DFT results

Within r2SCAN, YRh2Pb (Fm-3m) is found to have an average volume per atom of 18.8 A^3/atom.

Within HSE06, Sr3Lu4O9 (C2/m) is found to have a net magnetic moment μ of 0.00 μ_B/atom.

TiMoN2 (R-3m) was studied in PBE, where its density ρ equals 7.25 g/cm^3, its energy above the lowest-energy combination of other phases equals 136 meV per atom, its cohesion energy equals 6.46 eV per atom and its density of states at the Fermi level equals 0.56 per eV per atom.

Within HSE06, RbYSe2 (R-3m) is found to have a calculated bandgap energy of 2.81 eV.

Within HSE06, CsI3 (Pnma) is found to have a calculated bandgap energy of 2.66 eV. Experimentally, it has a band gap of 1.79 eV (single crystal).

La2PuCu2 (P4/mbm) was studied in PBE, where its net magnetic moment μ equals 0.00 μ_B/atom.

Within r2SCAN, RbCaN (P4/nmm) is found to have a net magnetic moment μ of 0.00 μ_B/atom.

FeAsO4 (P3_121) was studied in r2SCAN+U, where its E_form equals -1.52 eV per atom. In the lab, FeAsO4 (P21/c) shows a formation enthalpy of -899 kJ/mol (298.15 K, calorimetry).

RbKLiAlF6 (F-43m) was studied in G0W0 with the Bethe-Salpeter equation (from r2SCAN), where its calculated optical gap E_opt from G_0W_0 plus the Bethe-Salpeter equation equals 11.31 eV, its energy of the lowest-lying direct excitonic state at the G₀W₀+BSE level equals 11.31 eV and its calculated electron–hole binding energy counted in the optical gap E_opt equals 1.49 eV.

TlVMo3S8 (R-3m) was studied in HSE06, where its calculated bandgap energy equals 1.48 eV.

Within r2SCAN, Sc2MnGa8 (P4/mmm) is found to have a net magnetic moment μ of 0.00 μ_B/atom.

NaLi3MnH6 (R-3m) was studied in r2SCAN (remark: the magnetic order is undecided), where its net magnetic moment μ equals 0.09 μ_B/atom.

PdCl2 (P-1) was studied in r2SCAN+rVV10, where its density ρ equals 4.38 g/cm^3 and its cohesion energy equals 3.04 eV per atom. Measurements on PdCl2 (orthorhombic, Pnnm) find a density of 4 g/cm³ (291 K). Measurements on PdCl2 (phase not stated) find a cohesive energy of 2.83 eV per atom (heats of formation).

Within r2SCAN+U, BaMo(BO3)2 (P-1) is found to have a density ρ of 4.58 g/cm^3 and an energy above the lowest-energy combination of other phases of 26 meV per atom.

Within r2SCAN, K2PdH6 (Fm-3m) is found to have a calculated bandgap energy of 3.74 eV.

Within r2SCAN+U, FeAl(BO3)2 (R-3) is found to have a maximum magnetic moment on an individual atom of 4.09 μ_B, a spontaneous magnetization of 0.00 T and a min(E_non-FM) − EFM of -2 meV per magnetic atom.

Within HSE06, Ca(OH)2 (P-3m1) is found to have a calculated bandgap energy of 5.88 eV.

K(NH3)BH4 (R3m) was studied in PBE, where its calculated minimum direct energy gap equals 5.61 eV.

Within r2SCAN, Ca3Y2Sb4 (P-3m1) is found to have an E_form of -1.11 eV per atom.

BaSi5PN9 (Cm) (gap: G0W0, wavelength: 589, thickness: 500) was studied in r2SCAN with independent particles and G0W0's gap, at long wavelengths, where its static refractive index in the independent-particle approximation equals 1.95 and its long-wavelength birefringence in the independent-particle approximation equals 0.036.

Within r2SCAN, GdMg3Hg4 (Im-3m) is found to have an average volume per atom of 22.4 A^3/atom.

Ba2NiReO6 (Fm-3m) was studied in r2SCAN (remark: the magnetic order is undecided), where its maximum magnetic moment on an individual atom equals 1.70 μ_B and its magnitude of the spin polarisation of the Fermi-level density of states equals 100 %. Experimentally, Ba2NiReO6 (six-layer hexagonal, P3m1) has an ordered moment of 1.6 μB (for Ni, along c, neutron powder diffraction).

AlSe4S2Br3 (P-1) was studied in r2SCAN+D4, where its E_form equals -0.46 eV per atom.

Li7Sb3S11 (P1) was studied in r2SCAN, where its net magnetic moment μ equals 0.00 μ_B/atom.